r2SCAN meta-GGA run on orthorhombic PbCdSe2 (Pmc21, no. 26) finished: theoretical density = 5.996 g/cm3, average distance from each atom to its closest neighbor = 2.703 Å, unit-cell parameter a = 4.340 Å, lattice parameter b = 9.214 Å, lattice parameter c = 6.616 Å, average distance from the Pb site to its 4 nearest neighbors = 3.003 Å
r2SCAN meta-GGA run on tetragonal FrCsAt2 (P4/mmm, no. 123) finished: theoretical density = 5.974 g/cm3, average distance from each atom to its closest neighbor = 4.122 Å, mean separation ⟨d⟩ between francium and its 8 closest neighbors = 4.122 Å, mean separation ⟨d⟩ between cesium and its 8 closest neighbors = 4.122 Å
r2SCAN meta-GGA run on KRb3Tl2I6 (C2) finished: theoretical density = 4.289 g/cm3, average distance from each atom to its closest neighbor = 3.560 Å, unit-cell parameter a = 8.856 Å, lattice parameter b = 15.35 Å, lattice parameter c = 8.851 Å, lattice parameter β (conventional cell) = 109.4 degrees
r2SCAN meta-GGA run on ZrNb3C3 (R3m) finished: theoretical density = 7.400 g/cm3, average distance from each atom to its closest neighbor = 2.227 Å, unit-cell parameter a = 3.177 Å, lattice parameter c = 31.27 Å, average distance from the Zr site to its 3 nearest neighbors = 2.228 Å
r2SCAN meta-GGA run on tetragonal WPt5Al4 (P4/mmm, no. 123) finished: theoretical density = 14.49 g/cm3, average distance from each atom to its closest neighbor = 2.683 Å, unit-cell parameter a = 2.806 Å, lattice parameter c = 18.44 Å, average distance from the Pt site to its 8 nearest neighbors = 2.705 Å
r2SCAN meta-GGA run on MgZnI2 (P63/mmc) finished: theoretical density = 3.301 g/cm3, average distance from each atom to its closest neighbor = 3.223 Å, unit-cell parameter a = 4.149 Å, lattice parameter c = 23.18 Å, average distance from the Zn site to its 8 nearest neighbors = 4.141 Å
r2SCAN meta-GGA run on Hf3TaCN3 (P3m1) finished: theoretical density = 13.86 g/cm3, average distance from each atom to its closest neighbor = 2.225 Å, unit-cell parameter a = 3.121 Å, lattice parameter c = 10.94 Å, average distance from the Ta site to its 6 nearest neighbors = 2.222 Å
r2SCAN meta-GGA run on Ag2B (Pnnm) finished: theoretical density = 8.226 g/cm3, average distance from each atom to its closest neighbor = 2.233 Å, unit-cell parameter a = 4.674 Å, lattice parameter b = 5.343 Å, lattice parameter c = 3.662 Å, average distance from the Ag site to its 3 nearest neighbors = 2.279 Å
r2SCAN meta-GGA run on trigonal SrCa2Mg6Sb6 (P-31m, no. 162) finished: theoretical density = 3.961 g/cm3, average distance from each atom to its closest neighbor = 2.931 Å, unit-cell parameter a = 8.112 Å, lattice parameter c = 7.680 Å, mean separation ⟨d⟩ between calcium and its 6 closest neighbors = 3.307 Å, mean separation ⟨d⟩ between strontium and its 6 closest neighbors = 3.343 Å
r2SCAN meta-GGA run on Lu2AsTe (R-3m) finished: theoretical density = 9.149 g/cm3, average distance from each atom to its closest neighbor = 2.863 Å, unit-cell parameter a = 4.099 Å, lattice parameter c = 20.67 Å, average distance from the Lu site to its 6 nearest neighbors = 2.934 Å
DFT (PBEsol) run on rhombohedral SrGeF6 (strontium hexafluorogermanate) (R-3, no. 148) finished: theoretical density = 3.386 g/cm3, average distance from each atom to its closest neighbor = 1.886 Å
r2SCAN meta-GGA run on tetragonal Sc5Co4Pd (P4/mmm, no. 123) finished: theoretical density = 6.089 g/cm3, lattice parameter c = 16.23 Å, average distance from the Pd site to its 8 nearest neighbors = 2.854 Å
r2SCAN meta-GGA run on tetragonal CsMg4P3 (P4/mmm, no. 123) finished: theoretical density = 2.664 g/cm3, average distance from each atom to its closest neighbor = 2.714 Å, unit-cell parameter a = 4.365 Å, lattice parameter c = 10.57 Å, average distance from the Mg site to its 9 nearest neighbors = 2.896 Å
r2SCAN meta-GGA run on ScYTl2Te3S (Pm) finished: theoretical density = 6.327 g/cm3, average distance from each atom to its closest neighbor = 2.948 Å, unit-cell parameter a = 7.346 Å, lattice parameter b = 4.248 Å, lattice parameter c = 8.463 Å, lattice parameter β (conventional cell) = 107.9 degrees
r2SCAN meta-GGA run on orthorhombic NbMo5PtIr (Pmm2, no. 25) finished: theoretical density = 12.69 g/cm3, average distance from each atom to its closest neighbor = 2.549 Å, unit-cell parameter a = 4.998 Å, lattice parameter b = 5.007 Å, lattice parameter c = 5.018 Å, average distance from the Ir site to its 12 nearest neighbors = 2.794 Å
DFT (PBEsol) run on tetragonal DyCoSi3 (I4mm, no. 107) finished: theoretical density = 6.710 g/cm3, average distance from each atom to its closest neighbor = 2.343 Å, unit-cell parameter a = 3.988 Å, lattice parameter c = 9.513 Å, average distance from the Co site to its 5 nearest neighbors = 2.211 Å
r2SCAN meta-GGA run on tetragonal Ca3MgSc2Ag6 (I4mm, no. 107) finished: theoretical density = 5.521 g/cm3, average distance from each atom to its closest neighbor = 2.982 Å, unit-cell parameter a = 4.985 Å, lattice parameter c = 21.34 Å, mean separation ⟨d⟩ between calcium and its 14 closest neighbors = 3.333 Å, mean separation ⟨d⟩ between magnesium and its 14 closest neighbors = 3.251 Å
r2SCAN meta-GGA run on monoclinic CaPdO3 (C2/m, no. 12) finished: theoretical density = 5.118 g/cm3, average distance from each atom to its closest neighbor = 2.071 Å, unit-cell parameter a = 9.510 Å, lattice parameter b = 5.249 Å, lattice parameter c = 5.321 Å, lattice parameter β (conventional cell) = 108.1 degrees
DFT (PBEsol) run on Na3SH (Pm-3m) finished: theoretical density = 2.020 g/cm3, average distance from each atom to its closest neighbor = 2.370 Å, unit-cell parameter a = 4.378 Å, average distance from the Na site to its 2 nearest neighbors = 2.189 Å
r2SCAN meta-GGA run on ilmenite-type MgGeO3 (R-3) finished: theoretical density = 4.967 g/cm3, average distance from each atom to its closest neighbor = 1.897 Å, unit-cell parameter a = 4.945 Å, lattice parameter c = 13.73 Å, mean separation ⟨d⟩ between germanium and its 6 closest neighbors = 1.909 Å; vs experimental value: density 4.97 g/cm³ (ilmenite), a = 4.932, c = 13.723 Å (ilmenite, 40 K, X-ray powder diffraction)
r2SCAN meta-GGA run on monoclinic Ti4MoWC4 (Pm, no. 6) finished: theoretical density = 7.426 g/cm3, average distance from each atom to its closest neighbor = 2.110 Å, unit-cell parameter a = 5.261 Å, lattice parameter b = 3.038 Å, lattice parameter c = 7.476 Å, lattice parameter β (conventional cell) = 103.6 degrees
r2SCAN meta-GGA run on tetragonal BaSr3Sn4O12 (P4/mmm, no. 123) finished: theoretical density = 6.533 g/cm3, average distance from each atom to its closest neighbor = 2.202 Å, unit-cell parameter a = 4.078 Å, lattice parameter c = 16.31 Å, average distance from the Sn site to its 6 nearest neighbors = 2.039 Å
r2SCAN meta-GGA run on ZnLaLuSiO6 (R3) finished: theoretical density = 7.679 g/cm3, average distance from each atom to its closest neighbor = 1.924 Å, unit-cell parameter a = 5.406 Å, lattice parameter c = 12.90 Å, average distance from the Zn site to its 6 nearest neighbors = 2.089 Å
r2SCAN meta-GGA run on double perovskite Ba2ScTaO6 (Fm-3m, no. 225) finished: theoretical density = 7.091 g/cm3, average distance from each atom to its closest neighbor = 2.193 Å, unit-cell parameter a = 8.237 Å, average distance from the Sc site to its 6 nearest neighbors = 2.120 Å; vs experimental value: a = 8.226 Å (powder, synchrotron X-ray diffraction)
r2SCAN meta-GGA run on rhombohedral Pt3Se4S4 (R3, no. 146) finished: theoretical density = 7.804 g/cm3, average distance from each atom to its closest neighbor = 2.291 Å, unit-cell parameter a = 8.716 Å, lattice parameter c = 9.988 Å, mean separation ⟨d⟩ between selenium and its 3 closest neighbors = 2.458 Å, mean separation ⟨d⟩ between sulfur and its 3 closest neighbors = 2.395 Å
r2SCAN meta-GGA run on Y2LuCd3 (P-3m1) finished: theoretical density = 7.487 g/cm3, average distance from each atom to its closest neighbor = 3.187 Å, unit-cell parameter a = 5.245 Å, lattice parameter c = 6.423 Å, mean separation ⟨d⟩ between yttrium and its 8 closest neighbors = 3.210 Å, mean separation ⟨d⟩ between lutetium and its 8 closest neighbors = 3.216 Å
r2SCAN meta-GGA run on CdMg2O3 (P-3m1) finished: theoretical density = 5.486 g/cm3, average distance from each atom to its closest neighbor = 2.156 Å, unit-cell parameter a = 3.078 Å, lattice parameter c = 7.711 Å, average distance from the Cd site to its 6 nearest neighbors = 2.333 Å
HSE06 hybrid DFT run on trigonal Pb2HgS2Se (P-3m1, no. 164) finished: theoretical density = 8.272 g/cm3, average distance from each atom to its closest neighbor = 2.903 Å, unit-cell parameter a = 4.175 Å, lattice parameter c = 10.08 Å, average distance from the Hg site to its 6 nearest neighbors = 2.815 Å
r2SCAN meta-GGA run on tetragonal Ba3Tl2O5Se (P4/mmm, no. 123) finished: theoretical density = 7.323 g/cm3, average distance from each atom to its closest neighbor = 2.489 Å, unit-cell parameter a = 4.361 Å, lattice parameter c = 11.68 Å, average distance from the Tl site to its 5 nearest neighbors = 2.188 Å
r2SCAN meta-GGA run on trigonal InGaBi2 (P3m1, no. 156) finished: theoretical density = 7.087 g/cm3, average distance from each atom to its closest neighbor = 2.801 Å, unit-cell parameter a = 4.621 Å, lattice parameter c = 7.634 Å, average distance from the Bi site to its 4 nearest neighbors = 2.842 Å
r2SCAN meta-GGA run on PbSiS2Se2 (C2) finished: theoretical density = 4.429 g/cm3, average distance from each atom to its closest neighbor = 2.243 Å, unit-cell parameter a = 8.347 Å, lattice parameter b = 9.698 Å, lattice parameter c = 5.836 Å, lattice parameter β (conventional cell) = 133.5 degrees
r2SCAN meta-GGA run on Ta3TiRh4 (I4/mmm) finished: theoretical density = 13.49 g/cm3, average distance from each atom to its closest neighbor = 2.761 Å, unit-cell parameter a = 5.743 Å, lattice parameter c = 7.481 Å, average distance from the Ti site to its 12 nearest neighbors = 2.798 Å